DFT results

crystal & symmetry & case & functional & cell volume per atom [Å³ per atom] & observed \\
\hline
3R-MoSe2 & R3m & +0.75% biaxial strain in the (0001) plane & PBE+D3(BJ) & 19.9 & - \\
NiSi & F-43m & - & PBE & 17.1 & NiSi (Pnma): volume = 12.10 Å³/atom (diffraction) \\